Calculated properties

Crystal; Symmetry; System; Functional; Remark; Result; observed
HfMoN2; Pmmn; -; r2SCAN meta-GGA; -; volume 10.8 Å³ per atom; -
D022 Pd3Ta; I4/mmm; -1.5% equibiaxial strain in (001); r2SCAN meta-GGA; -; volume 15.0 Å³ per atom; unstrained Pd3Ta (I4/mmm): volume 15.01 Å³/atom (diffraction)
Al7P2As3Sb2; R3m; -; PET-OMAD-S+D3(BJ) (machine-learned potential); -; "shear modulus (Hill average) 32.86 GPa; Young's modulus (Hill average) 85.15 GPa; elastic constant C11 116.6 GPa; elastic constant C12 47.81 GPa; elastic constant C13 40.37 GPa; elastic constant C33 135.2 GPa"; -
CrFe4Pt; F-43m; -; DFT (PBEsol); doubtful; volume 11.8 Å³ per atom; -